SrCa2Sb2 (space group Pnma, no. 62); r2SCAN meta-GGA; volume 34 Å³/atom
SmRu2Al2B (space group P4/mmm); r2SCAN meta-GGA; volume 16 Å³/atom
rhombohedral BiAlO3; HSE06 hybrid DFT; volume 11 Å³/atom
As2O3 (space group I-43d); r2SCAN meta-GGA; volume 16 Å³/atom [experiment: As2O3 (P21/c): volume 15.74 Å³/atom (diffraction)]
BaScSn (space group I4/mmm); r2SCAN+rVV10; volume 34 Å³/atom
Mg3Al (space group Fm-3m, no. 225); DFT (PBEsol); volume 21 Å³/atom
UPt3Ge (space group P4mm, no. 99); r2SCAN meta-GGA; volume 19 Å³/atom
AgCd (space group Pm-3m, no. 221); r2SCAN meta-GGA; volume 19 Å³/atom [experiment: volume 18.46 Å³/atom (diffraction)]
Ni4CdB4 (space group Immm, no. 71); r2SCAN meta-GGA; volume 9 Å³/atom
TlSc2InS4 (space group R-3m, no. 166); r2SCAN+rVV10; volume 23 Å³/atom
TlSi2P2 (space group C2/m, no. 12); r2SCAN+rVV10; volume 22 Å³/atom
Rb3WO4F (space group I4/mcm, no. 140); r2SCAN meta-GGA; volume 20 Å³/atom
Ba5Pt3Sb (space group R3m, no. 160); r2SCAN+rVV10; volume 37 Å³/atom
CaCu2S2 (space group P-3m1); r2SCAN meta-GGA; volume 17 Å³/atom
GeSi9C10 (space group Cm, no. 8); r2SCAN meta-GGA; volume 10 Å³/atom
MgBrCl (space group P-3m1, no. 164); r2SCAN+rVV10; volume 25 Å³/atom
LaIr2Ge2 (space group P4/nmm, no. 129); r2SCAN meta-GGA; volume 19 Å³/atom
cotunnite-type SrCl2 (space group Pnma); r2SCAN+rVV10; volume 25 Å³/atom [experiment: SrCl2 (Fm-3m): volume 28.23 Å³/atom (diffraction)]
BaSrMgGe2 (space group Amm2, no. 38); r2SCAN meta-GGA; volume 29 Å³/atom
KSn2Cl5 (space group I4/mcm, no. 140); r2SCAN+rVV10; volume 27 Å³/atom
GdCu2 (space group Imma, no. 74); r2SCAN meta-GGA; volume 18 Å³/atom
CaScRh2 (space group Fm-3m, no. 225); DFT (PBE); volume 18 Å³/atom
LaCu3Zn2 (space group P6/mmm); r2SCAN meta-GGA; volume 16 Å³/atom
Ba2ScRh3 (space group Immm, no. 71); r2SCAN meta-GGA; volume 25 Å³/atom